Computed values

1. tetragonal Ba₂Cu₂AsSbF₂ (P4mm, no. 99): vdW-DF-cx density of electronic states g(E) within roughly 0.2 eV on either side of the Fermi level 0.362 states/eV per atom
2. MgHg3S2Se2 (Fmm2): HSE formation energy -0.55 eV/atom
3. orthorhombic Ni₂Ag₃ (Immm, no. 71), same cell size and shape as Ni₂Cu₃: r²SCAN incompressibility 495 GPa
4. monoclinic C₆Cl₄O₂ (P2₁/c, no. 14): r2SCAN+rVV10 calculated direct band gap 1.578 eV
5. SmPt2Zn2 (P4/mmm): MACE-MPA-0 (machine-learned potential) lowest zone-center optical phonon frequency (negative if imaginary) 72.11 1/cm
6. tetragonal La₂Au₃Sn₆ (I4mm, no. 107): PET-OMat-S (machine-learned potential) formation energy -0.53 eV/atom
7. Mo4Co3Ir (Pmm2), at 6 GPa: SCAN calculated E_gap 0.00 eV
8. Fe4CoNi15 (P4/mmm), at 3 GPa: r2SCAN+rVV10 density of electronic states g(E) within roughly 0.4 eV on either side of the Fermi level 0.707 states/eV per atom, spin polarisation in the vicinity of the Fermi level -59.68 %, maximum spin magnetic moment on a single atom 3.197 μ_B
9. tetragonal Ag₁₂In₃Sn (P4/mmm, no. 123): PET-OMat-S (machine-learned potential) volume 19.1 Å³/atom
10. monoclinic Cu₂HgSc₂S₅ (Cm, no. 8): r²SCAN calculated E_gap 1.22 eV
11. tetragonal Hf₅Os₄Co (P4/mmm, no. 123), -1.5% equibiaxial strain in (001): HSEsol calculated E_gap 0.00 eV
12. monoclinic Na₂AlNiO₄ (P2/m, no. 10), at a pressure of 4 GPa: MGGAC (remark: not the ground state) magnetic moment 0.00 μB per atom
13. tetragonal PbCd₄S₃Te₂ (I4/mmm, no. 139): HSE density of electronic states g(E) within roughly 0.2 eV on either side of the Fermi level 0.076 states/eV per atom
14. La2PbZrO6 (R3): GGA-PBEsol calculated direct band gap 3.115 eV
15. orthorhombic Cl (Cmce, no. 64), uniaxial strain ∥ [100]: +1.5%: QSGW (remark: doubtful: the step to a band edge, which was taken from another method's bands, may not hold here) calculated E_gap 7.45 eV
16. rhombohedral CrTi₂NbN₄ (R3m, no. 160): r²SCAN magnetic moment 0.29 μB per atom
17. ScPtAgAl (F-43m), on the lattice of ScPtCuAl: r²SCAN incompressibility 198 GPa
18. rhombohedral K₂InBiI₆ (R3, no. 146): r²SCAN incompressibility 13 GPa
19. Sr2CaPBi (P4/mmm): r²SCAN formation energy -1.11 eV/atom
20. monoclinic Mg₃As₂ (C2/m, no. 12): mBJ m_e* 0.36 m0
21. Hg3Zn2STe4 (R3m): HSE volume 30.9 Å³/atom
22. LiScTi2O6 (R3): r²SCAN calculated direct band gap 3.761 eV
23. Cu3ZnAl2 (Imma): DFT-LDA (remark: doubtful: it includes the strain energy of another functional's geometry) E − E(Immm) 0.33 meV per atom
24. hexagonal Ba₄Ir₂AuZn (P-6m2, no. 187): HSE calculated E_gap 0.00 eV
25. triclinic C₁₀H₁₄FeN₄O₁₂ (P-1, no. 2): r2SCAN+rVV10 volume 8.6 Å³/atom [experiment: volume 9.23 Å³/atom (292 K, diffraction)]
26. trigonal RbLiIrCl₆ (P-31c, no. 163): PET-OMat-S (machine-learned potential) polycrystalline shear wave velocity 1.411 km/s, Debye temperature from elastic wave velocities 152.0 K
27. C5FeO5 (C2/c), -1.2% biaxial strain in the (100) plane: rVV10 strain energy E_s 0.318 meV per atom, mean in-plane stress σ_∥ (positive = tensile) -0.287 GPa
28. HfSn3S6Se2 (P3m1): r²SCAN calculated direct band gap 1.195 eV
29. tetragonal VPO₅ (P4/nmm, no. 129): TASK median photon energy hν for optical transitions 6.923 eV
30. Ti6PtAl2 (P-62m), on the lattice of Hf6PtAl2: TASK calculated E_gap 0.00 eV
31. triclinic SnSiGeO₆ (P1, no. 1), +2.4% equibiaxial strain in (010): GGA-PBEsol volume 14.7 Å³/atom
32. rhombohedral RbNa₂Au₃BiSb (R3m, no. 160): HSE formation energy -0.41 eV/atom